Calculated properties

trigonal GaAlAs₂ (space group P3m1, no. 156), neutral arsenic-site vacancy (site 2 of 6), 36-atom supercell, referenced to the pure elements by GGA-PBEsol (remark: doubtful) → defect formation energy 3.1 eV
ε-InSe, yttrium substituting for indium (site 2 of 2), on 1 of 16 sublattice sites by r2SCAN+rVV10 → substitutional energy -1.4 eV
tetragonal LaY₄Al₅ (space group P4/mmm, no. 123) by GGA-PBEsol → density of states within about 0.2 eV of the Fermi energy 0.362 states/eV per atom, G_Hill 38.02 GPa, E_Hill 95.39 GPa, elastic stiffness c11 86.42 GPa, elastic stiffness c12 52.65 GPa, elastic stiffness c13 54.84 GPa
AlIn2Ga3PAs5 (space group R3) by HSE06 → formation energy per atom -0.4 eV atom⁻¹
monoclinic Ga₃Al₃PAs₅ (space group Pm, no. 6), neutral aluminum-site vacancy (site 3 of 3), 24-atom supercell by r²SCAN → mean outward relaxation of the nearest neighbours around the defect -0.047 Å, largest displacement of a host atom 0.127 Å
tetragonal Au₄Al (space group I4/m, no. 87) by r²SCAN → unit-cell edge length a 7.386 Å, c-axis length 3.107 Å, density 15.97 g/cm3, average nearest-neighbor distance 2.638 Å, closest atom–atom distance 2.638 Å [measured: Au4Al (cubic, P4132): density = 16.2 g/cm³]
TaN (space group P-62m), Cr substituting for Ta (6-fold site), 16.7% Cr by WC → density of states within about 0.4 eV of the Fermi energy 0.340 states/eV per atom, spin polarization ratio near the Fermi energy 50.35 %, total spin moment per cell 1.089 Bohr magnetons, maximum site-projected spin moment 1.179 Bohr magnetons
monoclinic Sr₂LaYO₈ (space group Cm, no. 8) by r²SCAN → formation energy per atom -2.5 eV atom⁻¹
Sc3CoGa3Ge2 (space group P31m), Al substituting for Ge, 1 in 6 by r²SCAN → substitutional energy 0.7 eV
orthorhombic Nb₃SiN (space group Cmcm, no. 63) by GGA-PBEsol → bulk modulus 243 GPa
tetragonal CaCoNiSi₂(100) (space group I4̄m2, no. 119), 7.7-Å-thick slab by rMS-RPBEl → calculated band-gap energy 0.0 eV
hexagonal Mg₇Y₃Ru (space group P6₃/mmc, no. 194) by AM05 → density of states within about 0.4 eV of the Fermi energy 0.656 states/eV per atom
monoclinic Ni₂Cu(100) (space group C2/c, no. 15), 9.5-Å-thick slab by HSE06 (remark: doubtful: the cells may be in different spin or electronic states, so their differences needn't come from the stated change) → magnetic moment 0.6 μB per atom
triclinic Zn₃Sb₂ (space group P1̄, no. 2), tellurium substituting for antimony (site 2 of 2), on 1 of 12 sublattice sites by HSE06 → density of states within about 0.4 eV of the Fermi energy 0.137 states/eV per atom
trigonal CaRu₂O₆(112̄0) (space group P3̄1m, no. 162), 7.8-Å-thick slab by r²SCAN → E_vac − EF 5.1 eV
cubic LiCu₃MnSe₄ (space group P4̄3m, no. 215), neutral lithium-site vacancy, 36-atom supercell, referenced to the pure elements by PET-OMat-S (machine-learned potential) → defect formation energy 1.6 eV
coesite (SiO₂) (space group C2/c, no. 15), selenium substituting for silicon (site 2 of 2), on 1 of 8 sublattice sites by r²SCAN → substitutional energy 9.1 eV
monoclinic Ni₃In₄(001) (space group C2/m, no. 12), 14.7-Å-thick slab by HSE06 → E_vac − EF 4.2 eV
Sc2PtNiZn4 (space group Amm2) by PET-OMat-S (machine-learned potential) → formation energy per atom -0.5 eV atom⁻¹
tetragonal LaIr₂SnSb(100) (space group P4/nmm, no. 129), 4.4-Å-thick slab by GGA-PBEsol → E_vac − EF 3.8 eV
GeSi3C (space group Cm), neutral Ge vacancy (next to 3 C and 1 Si), 40-atom cell, from the pure elements by GGA-PBEsol → defect formation energy 3.2 eV
orthorhombic Sr₃SiO (space group Pnma, no. 62) by r²SCAN → volume per atom 26 Å3/atom [measured: volume = 25.54 Å³/atom (diffraction)]
cubic NbMnRuIr (space group F4̄3m, no. 216) by OFR2 → density of states within about 0.2 eV of the Fermi energy 0.294 states/eV per atom, Fermi-surface average of vF 4.165 10⁵ m/s, spin polarization ratio near the Fermi energy 17.24 %, maximum site-projected spin moment 3.783 Bohr magnetons
tetragonal Sc₂Pt₂In(101) (space group P4/mbm, no. 127), 12.1-Å-thick slab by PET-OMat-S (machine-learned potential) → surface energy per unit area 1.3 J/m2
TaNb5As2P4 (space group P1), neutral P-on-Ta antisite, 48-atom cell by HSE06 → calculated electronic gap between occupied and empty levels 0.000 eV
tetragonal CaIrNiP₂ (space group I4̄m2, no. 119), carbon substituting for phosphorus, on 1 of 10 sublattice sites by r²SCAN → substitutional energy 2.2 eV
monoclinic Mg₄In₃Ga₂ (space group C2/m, no. 12) by vdW-DF-C09 → density of states within about 0.2 eV of the Fermi energy 0.410 states/eV per atom
cubic AuSnBi (space group F4̄3m, no. 216), neutral bismuth on the gold site, 24-atom supercell by r²SCAN → density of states within about 0.4 eV of the Fermi energy 0.350 states/eV per atom
tetragonal Y₂InSn₂ (space group P4/mbm, no. 127), neutral indium-site vacancy, 30-atom supercell, referenced to the pure elements by GAM (remark: doubtful: it includes the strain energy of another functional's geometry) → defect formation energy 0.6 eV
tetragonal Cs₂PoCl₂Br₄(101) (space group I4/mmm, no. 139), 6.3-Å-thick slab by HISS+SOC → calculated band-gap energy 2.9 eV
Ir3Ni (space group P4/mmm), neutral Ni vacancy, 32-atom cell, Ir-rich by GGA-PBEsol → defect formation energy 1.9 eV
rhombohedral Sc₆AlN₇ (space group R3̄, no. 148), neutral nitrogen self-interstitial, 28-atom supercell, referenced to the pure elements by HSE06 (remark: doubtful: it includes the strain energy of another functional's geometry) → defect formation energy 3.6 eV